Simulation summary

Compound, Space group, System, Method, Average volume per atom [Å3/atom], experiment
InGaP2, Amm2, -, DFT (PBE), 24.0, -
trigonal Zn5HgTe6, P3m1, -, SevenNet-0 (machine-learned potential), 30.6, -
monoclinic HfTiO4, C2/m, "(001) biaxial strain, ε = -1.6%", DFT (PBEsol), 12.3, -
orthorhombic Au4CuIn2Sn, Pmm2, -, DFT (r2SCAN), 20.0, -
Ag2CoSn, Pm, -, MACE-MPA-0 (machine-learned potential), 17.4, -
rhombohedral LiNaClBr, R3m, "(0001) biaxial strain, ε = -1.5%", DFT (PBE), 21.6, -
wurtzite MgSe, -, -, DFT (PBEsol), 26.1, -
triclinic K2Si4O9, P-1, uniaxially strained by -1.6% along [100], MACE-MPA-0 (machine-learned potential), 16.6, unstrained K2Si4O9 (P63/m): volume = 12.00 Å³/atom (diffraction)